Calculated properties

Formula, Symmetry, System, Functional, Remark, Result, experiment
AgWO₃, Pm3̄m, -, SevenNet-l3i5 (machine-learned potential), -, G_Hill 20.81 GPa; Hill-averaged Young's modulus 59.75 GPa; elastic stiffness c11 178.7 GPa; elastic stiffness c12 143.4 GPa; elastic stiffness c44 23.25 GPa; Poisson's ratio from the Hill-averaged bulk and shear moduli 0.436, -
beta-Mg₃As₂, P3̄m1, -, PBEsol+D3(BJ), -, cell volume per atom 20.1 Å³ per atom, Mg3As2 (Pn-3m): volume 22.70 Å³/atom (diffraction)
MnCo₃Ni, R3m, -, DFT-PBEsol, -, total magnetic moment per atom 0.86 μB per atom, -
Cd₂SeS, P4̄m2, "ε_[100] = -1%, uniaxial", DFT-PBE, -, hole effective mass (harmonic mean over directions) 0.220 m_e, -
rocksalt AlN, -, -, SCAN, -, cell volume per atom 8.2 Å³ per atom, AlN (P63mc): volume 10.43 Å³/atom (diffraction)
TaNb2N3, I4/mmm, -, DFT-PBE, doubtful: it includes the strain energy of another functional's geometry, ΔE_f -1.13 eV per atom, -
InGa₂P₃, Cc, -, DFT (LDA), -, cell volume per atom 21.2 Å³ per atom, -
NaMgP, P6₃mc, -, DFT (LDA), -, calculated band gap E_g 0.86 eV, -
Ni₆Ge₂P, P6̄2m, biaxially strained by -1% in the (0001) plane, WC, -, DOS within ~0.2 eV of E_F 0.232 states/eV per atom, -
SrSnO3, P4/mbm, -0.8% biaxial strain in the (001) plane, DFT-PBE, -, cell volume per atom 13.7 Å³ per atom, unstrained SrSnO3 (Pnma): volume 13.07 Å³/atom (diffraction)
SrBrI, P3m1, -, optB88-vdW, -, calculated smallest valence-to-conduction band gap at the same k-point 3.914 eV, SrBrI (Pnma): optical gap 5.7 eV (78 K)
TiNbC, P3m1, -, SevenNet-0 (machine-learned potential), -, cell volume per atom 13.7 Å³ per atom, -
PbSnCl4, -, "sheet, +2% uniaxial strain along a shortest lattice vector", DFT (r2SCAN), -, ionization energy 7.01 eV, -
TiO₂, Pnma, "[100], [010] shear strain component = +0.75%", DFT-PBEsol, without LO-TO splitting, top zone-centre optical mode 1008 1/cm, "unstrained TiO2 (rutile, P42/mnm): highest zone-centre phonon 826 cm⁻¹ (Raman-active B2g mode)"
Hf₃ZrO₈, I4̄2m, -, HSE06@PBE, -, calculated band gap E_g 6.40 eV, -
LaNiHgSi, Cmmm, using the LaNiZnSi cell parameters, DFT (r2SCAN), -, DOS within ~0.2 eV of E_F 0.584 states/eV per atom, -
GeHfCSn, P3m1, -, DFT-PBE, -, DOS within ~0.2 eV of E_F 0.498 states/eV per atom, -
Ga₂Al₃Sb₅, Imm2, biaxially strained by -2.25% in the (100) plane, DFT (LDA), -, CBM effective mass 0.15 m_e, -
hcp Ni, P6₃/mmc, biaxially strained by +1.5% in the (0001) plane, revPBE, -, frequency of the lowest Γ-point optical mode (negative values denote imaginary frequencies) 133.0 1/cm, -
MoWSb₂, P3̄m1, -, DFT-PBE, -, largest on-site spin moment 0.314 Bohr magnetons, -
AlGa3As4, Cm, -, PET-OMAD-S (machine-learned potential), -, cell volume per atom 22.8 Å³ per atom, -
TaMoN, P3m1, -, DFT (r2SCAN), -, DOS within ~0.2 eV of E_F 0.618 states/eV per atom; ⟨v_F⟩ 5.549 10⁵ m/s, -
Mg₅ZnO₆, P2/m, "[001], [100] shear strain component = +2.25%", DFT-PBE, -, static relative permittivity 12.9, -
WNiAl3, I4mm, -, rev-vdW-DF2, -, cell volume per atom 14.1 Å³ per atom, -
Pt₃Fe, P4/mmm, biaxially strained by +3.6% in the (001) plane, MEAM (force field), -, E_strain 20.59 meV per atom; direction-averaged in-plane stress σ_ip (positive for tension) 5.880 GPa, -
fcc Co, -, -, revPBE, -, elastic-constant Debye temperature T_D 493.4 K, Debye temperature 410 K (cubic)
Ga₂TeSe, P6₃mc, -, PBE+D3(BJ), -, frequency of the lowest Γ-point optical mode (negative values denote imaginary frequencies) 17.30 1/cm, -
Ni₃Cu₃Sn₂, Amm2, -, DFT (LDA), doubtful: it includes the strain energy of another functional's geometry, ΔE_f -0.08 eV per atom, -
TlBiS₂, R3̄m, -, revPBE, -, cell volume per atom 29.1 Å³ per atom, "volume 26.59 Å³/atom (295 K, diffraction)"
HfSiC₂, Cm, biaxially strained by -1% in the (001) plane, DFT (LDA), -, lattice constant a 26.58 Å; unit-cell parameter b 3.169 Å; lattice constant c 5.577 Å; ρ_calc 8.310 g/cm³; avg. NN distance r_NN 1.960 Å; minimum first-shell distance around Hf 2.081 Å, -
SbSI, Pnma, "ε_[001] = +0.75%, uniaxial", PBE+D3(BJ), doubtful, hole effective mass (harmonic mean over directions) 0.596 m_e, -
Nb2CuAl, Pmmm, +1% biaxial strain in the (001) plane, WC, -, cell volume per atom 15.7 Å³ per atom, -